Calculated properties

r²SCAN gives the PSn3Zr5(0001) surface in P63/mcm a work function of 3.57 eV.
r²SCAN predicts that the Au3Ca5(001) surface in I4/mcm has a work function of 3.07 eV.
r²SCAN predicts that the AlReSc(001) surface in Cmcm has a work function of 3.65 eV.
r2SCAN+rVV10 gives the SSbSc2(210) surface in Pnma a work function of 3.57 eV.
r²SCAN predicts that the Mo3Si3Ti2(321) surface in I4/m has a work function of 4.26 eV.
GGA-PBEsol predicts that the B2Ta3(111) surface in P4/mbm has a work function of 4.61 eV.
r²SCAN gives the N5Sc4Zr(112) surface in I4/mmm a work function of 2.34 eV.
GGA-PBEsol gives the Bi3CuLa5(0001) surface in P63/mcm a work function of 2.71 eV.
r2SCAN+rVV10 gives the NbPd2Te3(10-1) surface in P21/m a work function of 4.92 eV.
r²SCAN predicts that the CV2(01-11) surface in P-3m1 has a work function of 4.70 eV.
GGA-PBEsol predicts that the (10-12) surface of Nb4AlC3 in P63/mmc has a work function of 3.64 eV.
r²SCAN predicts that the CaIn2Ni(041) surface in Cmcm (nonmagnetic calculation) has a work function of 3.49 eV.
r²SCAN predicts that the Cu3Si2Sr(10-11) surface in P6/mmm has a work function of 3.27 eV.
r²SCAN predicts that the Ca2OsSi2(20-1) surface in C2/m has a work function of 2.41 eV.
r²SCAN gives a (100) slab of verbeekite (PdSe2) a work function of 5.67 eV. In experiments on PdSe2 (puckered pentagonal layered, Pbca), the work function is 4.88 eV (film, 20 layers, Kelvin probe force microscopy).
r²SCAN predicts that the B2 RuZr(210) surface has a work function of 3.71 eV.
r²SCAN gives the Co4Fe5(107) surface in I4/mmm a work function of 4.63 eV.
r²SCAN gives the NSc6Zr2(0001) surface in P-3m1 a work function of 3.83 eV.
r²SCAN predicts that the MnSi2Ti(100) surface in Pbam has a work function of 3.97 eV.
r²SCAN gives the (10-11) surface of Hf3Ti2Sb3 in P63/mcm a work function of 3.74 eV.
r²SCAN predicts that the (11-2) surface of FeCo4Ga in C2/m has a work function of 4.73 eV.
r²SCAN predicts that the FeO(111) surface in C2/m has a work function of 3.69 eV. Measurements on FeO (NaCl type, Fm-3m) find a work function of 3.85 eV.
r²SCAN gives the Hf4N3(201) surface in C2/m a work function of 3.41 eV.
r2SCAN+rVV10 gives the BiPbTl3(20-1) surface in C2/m a work function of 3.87 eV.